YAg₅Te₄ (Immm, orthorhombic)
functional: r2SCAN+rVV10
remark: has imaginary modes; without LO-TO splitting
ω_max(Γ): 152 cm-1

NSe₂ (P1, triclinic)
functional: r2SCAN+rVV10
remark: without LO-TO splitting
ω_max(Γ): 2391 cm-1

BaHo₂ZnO₅ (Pnma, orthorhombic)
functional: r²SCAN
remark: without LO-TO splitting
ω_max(Γ): 610 cm-1

BaHo₂PdO₅ (P4/mbm, tetragonal)
functional: r²SCAN
remark: without LO-TO splitting
ω_max(Γ): 719 cm-1

AuSO₄ (Pbca, orthorhombic)
functional: r2SCAN+rVV10
remark: without LO-TO splitting
ω_max(Γ): 1329 cm-1

CaLa2RuO6 (P21/c)
functional: r²SCAN
remark: without LO-TO splitting
ω_max(Γ): 655 cm-1

chalcopyrite CdSnAs₂
functional: r2SCAN+rVV10
remark: without LO-TO splitting
ω_max(Γ): 231 cm-1

AuVS₂ (P6₃/mmc, hexagonal)
functional: r²SCAN
remark: without LO-TO splitting
ω_max(Γ): 496 cm-1

LaYTeO₆ (P3̄1c, trigonal)
functional: r²SCAN
remark: without LO-TO splitting
ω_max(Γ): 695 cm-1

SiTeSe (C2/m)
functional: r2SCAN+rVV10
remark: has imaginary modes; without LO-TO splitting
ω_max(Γ): 517 cm-1

CoCr₂SeS₃ (Imm2, orthorhombic)
functional: r²SCAN
remark: without LO-TO splitting
ω_max(Γ): 370 cm-1

La2AgP2O (C2/m)
functional: r²SCAN
remark: without LO-TO splitting
ω_max(Γ): 449 cm-1

Ba₂ZnPN (P2₁/m, monoclinic)
functional: r2SCAN+rVV10
remark: without LO-TO splitting
ω_max(Γ): 542 cm-1

C₂H₆N₄NaO₄P (C2/c, monoclinic)
functional: r2SCAN+rVV10
remark: without LO-TO splitting
ω_max(Γ): 3548 cm-1

CaTi₄O₉ (P4/n, tetragonal)
functional: r²SCAN
remark: without LO-TO splitting
ω_max(Γ): 952 cm-1

double perovskite Ba2MnWO6 (Fm-3m)
functional: r2SCAN+U
remark: without LO-TO splitting
ω_max(Γ): 815 cm-1
measured: highest zone-centre phonon = 810 cm⁻¹ (powder, Raman)

Na₂TiOS₂ (P2₁/c, monoclinic)
functional: r²SCAN
remark: without LO-TO splitting
ω_max(Γ): 811 cm-1

GeP2Se6 (R3)
functional: r2SCAN+rVV10
remark: without LO-TO splitting
ω_max(Γ): 471 cm-1

Ba4RhSbO8 (Cmmm)
functional: r²SCAN
remark: without LO-TO splitting
ω_max(Γ): 740 cm-1

AsS2 (P21)
functional: r2SCAN+rVV10
remark: without LO-TO splitting
ω_max(Γ): 493 cm-1

Nd₄MnOSe₆ (P6₃mc, hexagonal)
functional: r²SCAN
remark: without LO-TO splitting
ω_max(Γ): 385 cm-1

orthorhombic BiSbSe₃ (Pnma, orthorhombic)
functional: r2SCAN+rVV10
remark: without LO-TO splitting
ω_max(Γ): 217 cm-1

AuTeI (P2₁/c, monoclinic)
functional: r2SCAN+rVV10
remark: without LO-TO splitting
ω_max(Γ): 184 cm-1

RbSeF₅ (Pnma, orthorhombic)
functional: r²SCAN
remark: without LO-TO splitting
ω_max(Γ): 659 cm-1